DFT results

B3LYP predicts that rock salt cesium hydride has a calculated smallest direct gap of 3.80 eV. In the lab, it shows a band gap of 4.4 eV (at zero pressure).
HISS predicts that ZrSiO4 in I41/amd (on the r2SCAN structure) has a calculated smallest direct gap of 7.74 eV.
optB88-vdW predicts that Sr-åkermanite (Sr2MgSi2O7) in P-421m has a calculated smallest direct gap of 4.87 eV.
B3LYP gives Gd3Ga5O12 in Ia-3d a calculated smallest direct gap of 5.32 eV. Experimentally, it has a band gap of 5.7 eV (garnet, 298 K).
r²SCANh gives CsLu7Se11 in Cmce (on the r2SCAN+rVV10 structure) a calculated smallest direct gap of 2.46 eV.
LC-ωPBE predicts that tetragonal scheelite BVO (on the r2SCAN structure) has a calculated smallest direct gap of 8.28 eV.
r²SCAN0 predicts that CsCl-type cesium iodide in Pm3̄m (on the r2SCAN+rVV10 structure) has a calculated smallest direct gap of 6.14 eV. Experimentally, CsI (Pm-3m) has a band gap of 6.0 eV (approximate, undoped).
G0W0@HSE06 gives monoclinic zinc tungstate (on the r2SCAN structure) a calculated smallest direct gap of 4.94 eV.
AM05 predicts that RbSb (rubidium antimonide) in P2₁2₁2₁ has a calculated smallest direct gap of 0.59 eV. In experiments on it, the band gap is 0.88 eV.
HSEsol gives BaMnO3 in P63mc a calculated smallest direct gap of 3.99 eV.
r²SCAN+U gives Fe₃Al₂Si₃O₁₂ in Ia3̄d a calculated smallest direct gap of 3.19 eV.
HSEsol gives Zn₃In₂S₆ (zinc indium sulfide) in P3m1 a calculated smallest direct gap of 0.88 eV. Measurements on it find a band gap of 2.8 eV (optical absorption).
r²SCAN+rVV10 gives zinc blende gallium antimonide in F4̄3m a calculated smallest direct gap of 0.51 eV. When it is measured, the band gap is 0.72 eV (zinc blende, 300 K, optical absorption).
G0W0@r²SCAN predicts that Tl₂Hg₃Se₄ (thallium mercury selenide) in C2/c (on the r2SCAN+rVV10 structure) has a calculated smallest direct gap of 2.05 eV. Measurements on it find an optical gap of 1.57 eV (at an unstated temperature).
CAM-B3LYP gives 1T-zirconium(IV) sulfide (on the r2SCAN+rVV10 structure) a calculated smallest direct gap of 5.07 eV.
vdW-DF2 predicts that rhombohedral bismuth(III) selenide in R3̄m has a calculated smallest direct gap of 0.33 eV. In the lab, it shows a band gap of 0.27 eV (tetradymite, 298 K).
PBE0 gives chromium monosulfide in C2/c a calculated smallest direct gap of 2.85 eV.
LAK gives enargite-type copper thiophosphate (on the r2SCAN structure) a calculated smallest direct gap of 1.68 eV.
r²SCAN+rVV10, corrected for spin-orbit coupling predicts that WOCl4 in I4 has a calculated smallest direct gap of 2.17 eV.
HSE06 with spin-orbit coupling predicts that Li₂In₂GeS₆ in Cc (on the r2SCAN structure) has a calculated smallest direct gap of 3.12 eV. In the lab, it shows a band gap of 3.45 eV.
DD-RSH-CAM with spin-orbit coupling predicts that KAg₂PS₄ in I4̄2m (on the r2SCAN structure) has a calculated smallest direct gap of 3.44 eV.
HSE gives Y₂Mo₄O₁₅ (yttrium molybdenum oxide) in P2₁/c (on the r2SCAN structure) a calculated smallest direct gap of 4.86 eV.
r²SCAN predicts that hexagonal InGaO₃ has a calculated smallest direct gap of 2.42 eV. Experiment gives InGaO3 (β-Ga2O3 type, C2/m) a band gap of 3.3 eV (approximate).
PBEsol-1/2 gives Tl2SnS3 in C2/m (on the r2SCAN+rVV10 structure) a calculated smallest direct gap of 1.74 eV. Experiment gives it a band gap of 1.44 eV (monoclinic).
HSE predicts that rhombohedral antimony triiodide in R3̄ has a calculated smallest direct gap of 3.07 eV. Experiment gives SbI3 (R-3) a band gap of 2.3 eV.
PBE0 predicts that rock-salt PbSe in Fm-3m has a calculated smallest direct gap of 1.32 eV. In experiments on it, the smallest direct gap is 0.29 eV (rocksalt, 300 K).
SCAN gives thallium(I) selenate in Pnma a calculated smallest direct gap of 3.73 eV.
G0W0@r²SCAN predicts that calcium tantalum oxynitride in Pmc2₁ (on the r2SCAN structure) has a calculated smallest direct gap of 2.98 eV. Experiment gives CaTaO2N (Pnma) an optical gap of 2.48 eV (powder, 298 K, approximate absorption onset, UV-Vis reflectance).
HSE06, corrected for spin-orbit coupling gives AgInTe2 in I-42d a calculated smallest direct gap of 0.75 eV. In the lab, it shows a smallest direct gap of 1.12 eV (300 K, absorption).
PBE+D3 gives potassium tetracyanocadmate in Fd3̄m a calculated smallest direct gap of 6.07 eV.
HSE06+D3 gives TlSe-type thallium indium ditelluride a calculated smallest direct gap of 0.87 eV.
rev-vdW-DF2 gives Tl2TeBr6 in P4/mnc a calculated smallest direct gap of 2.15 eV. Measurements on Tl2TeBr6 (P4/mnc) find an optical gap of 2.06 eV (optical).